First-principles data

MgSb2O6 (magnesium antimonate) (C2/m) / r2SCAN / formation energy -1.74 eV/atom [measured: MgSb2O6 (P42/mnm): formation enthalpy -1733 kJ/mol, or -1.996 eV per atom (at 298 K, from the Gibbs energy and entropy)]
Hg3In2S6 (R3) / r2SCAN+rVV10 / volume 25.7 Å³/atom
La2Co2O3S2 (I4/mmm) / r2SCAN / density 5.87 g/cm³ / energy above competing phases 59 meV/atom / cohesive energy 5.77 eV/atom
C15H8O2NF3(110) surface (Cc) / r2SCAN+rVV10 / surface energy 0.15 J/m2
FeRh5Al6 (Immm) / r2SCAN / volume 12.9 Å³/atom
Ge3TeSe2 (P3m1) / rev-vdW-DF2 / density 5.69 g/cm³ / energy above competing phases 8 meV/atom
Y2(SeO3)2(SeO4) (C2/c) / HSE06 / formation energy -1.79 eV/atom
YIrSi(101) surface (Pnma) / r2SCAN / work function 2.88 eV